Calculated properties

Calculations on Ga2AlN3 (space group #156) (under 12 GPa) with PW91 yield an electron effective mass of 0.26 electron masses.

With PBEsol, we obtain for ordered Sc0.5In0.25Al0.25N (space group #166) an electron effective mass of 0.52 electron masses.

With WC+SOC, we obtain for rock-salt AgCl an electron effective mass of 0.25 electron masses. In experiments on it, the electron mass is 0.302 m_e.

With PBEsol, we obtain for cubic KCdF3 (space group Pm-3m) (at 3 GPa) an electron effective mass of 0.45 electron masses.

Calculations on ordered In0.5Ga0.5AlO3 (space group #146) with PBEsol yield an electron effective mass of 0.30 electron masses.

With r2SCAN, we obtain for ordered Mg0.25Cd0.5Zn0.25S (space group #47) an electron effective mass of 0.23 electron masses.

Calculations on AlB3N4 (space group P3m1) (+2% biaxial strain in the (11-20) plane) with PBEsol yield an electron effective mass of 0.76 electron masses.

Calculations on a 2D slab of MoSeTe with PBE (remark: doubtful) yield an electron effective mass of 0.65 electron masses.

Calculations on LiLaTi2O6 (space group I-42m) with r2SCAN (remark: doubtful) yield an electron effective mass of 0.77 electron masses.

With LDA, we obtain for a 2D slab of ordered Sn0.5Ge0.5Sb2Se4 an electron effective mass of 0.12 electron masses.

Calculations on In4GaAl2P7 (space group #160) (uniaxially strained by -3% along [0001], zero transverse strain) with PBE yield an electron effective mass of 0.17 electron masses.

With PBEsol, we obtain for ordered Mg0.25Cd0.25Zn0.5O (space group #156) ((0001) plane strained biaxially by +1.5%) an electron effective mass of 0.14 electron masses.

With vdW-DF-C09, we obtain for ordered WS0.5Se1.5 (space group #156) (-0.5% uniaxial deformation along [1-100]) (remark: doubtful) an electron effective mass of 0.48 electron masses.

Calculations on ordered W0.25Mo0.75S2 (space group #44) (+1.5% uniaxial deformation along [100]) with GFN1-xTB (tight binding) yield an electron effective mass of 0.81 electron masses.

Calculations on Ba2SrTi3O9 (space group #6) ((001) plane strained biaxially by +2.4%) with r2SCAN+rVV10 yield an electron effective mass of 0.69 electron masses.

Calculations on In5AlP6 (space group #8) (-1% uniaxial deformation along [001]) with PBE+D3 yield an electron effective mass of 0.08 electron masses.

Calculations on Sr2HfSnO6 (space group #123) (under 2 GPa) with PBE yield an electron effective mass of 0.30 electron masses.

Calculations on wurtzite ZnS (-1.2% uniaxial deformation along [11-20]) with PBEsol+D3(BJ) yield an electron effective mass of 0.18 electron masses. Experimentally, unstrained ZnS (P63mc) has an electron mass of 0.28 m_e (experimental value quoted from Madelung's 1992 compilation).

With RPBE, we obtain for BaTiO3 (space group #221) (fixed PbTiO3 cell) an electron effective mass of 0.55 electron masses. Measurements on unstrained BaTiO3 (phase not stated) find an electron mass of 10 m_e (smallest effective mass, slightly oxygen-deficient).

Calculations on ordered Ba0.5Sr0.5TiO3 (space group #123) with PBEsol yield an electron effective mass of 0.55 electron masses.

With PBE, we obtain for GeBi2Te4 (space group R-3m) (at 4.5 GPa) (remark: doubtful: the gap is so narrow that the bands may be inverted) an electron effective mass of 0.04 electron masses.

With PBE, we obtain for MgCd3F8 (space group Immm) (on the lattice of MgMn3F8) an electron effective mass of 0.47 electron masses.

Calculations on In2Ge2O7 (space group Fd-3m) (+3.6% biaxial strain in the (001) plane, other dimensions held) with GLLB-SC yield an electron effective mass of 0.21 electron masses.

With revTPSS, we obtain for MgSn2O3 (space group #156) (remark: doubtful: the gap is so narrow that the bands may be inverted) an electron effective mass of 0.44 electron masses.

Calculations on HfGe2Si3N8 (space group #6) ((100) plane strained biaxially by +1.6%) with PBE yield an electron effective mass of 0.44 electron masses.

With r2SCAN, we obtain for ordered In0.75Al0.25P (space group #215) (+2.4% (001) biaxial strain, out-of-plane dimension fixed) an electron effective mass of 0.11 electron masses.

Calculations on MgZn2O3 (space group #12) with PBE yield an electron effective mass of 0.24 electron masses.

With PBEsol+D3, we obtain for Sb2SSeI2 (space group #31) an electron effective mass of 0.31 electron masses.

Calculations on Cu2BiSbO4 (space group #11) with PBE+D3(BJ) yield an electron effective mass of 0.85 electron masses.

Calculations on ordered Sn0.5Ge0.5S2 (space group #164) ([11-20]–[0001] shear strain: +2.25%) with vdW-DF-cx (remark: doubtful) yield an electron effective mass of 0.36 electron masses.

With WC, we obtain for ordered MoS0.5SeTe0.5 (space group #156) an electron effective mass of 0.69 electron masses.

With PBEsol, we obtain for orthorhombic Ca2Si (space group Pnma) (-2% uniaxial strain along [010]) (remark: doubtful: the gap is so narrow that the bands may be inverted) an electron effective mass of 0.18 electron masses.